When tetragonal CoFeCaGe₂ (No. 119) is calculated with r²SCAN, the bulk modulus is 84 GPa.
When bismuthinite (Bi2S3) (Pnma) is calculated with r²SCAN+rVV10, the bulk modulus is 36 GPa. In experiments on it, the bulk modulus is 36.6 GPa (pressure-volume equation of state).
We ran r²SCAN+rVV10 on orthorhombic Zn₄CdTe₄Se (No. 44) and found that its bulk modulus is 53 GPa.
When SrAlAs (Pnma) is calculated with r²SCAN+rVV10, the bulk modulus is 52 GPa.
When orthorhombic PtTaSi (No. 62) is calculated with r²SCAN, the bulk modulus is 240 GPa.
When hexagonal AlMg₅ (No. 189) is calculated with r²SCAN, the bulk modulus is 44 GPa.
We ran r²SCAN on hexagonal GaPtCa (No. 189) and found that its bulk modulus is 89 GPa.
When Ni2RhS4 (Imma) is calculated with r²SCAN, the bulk modulus is 95 GPa.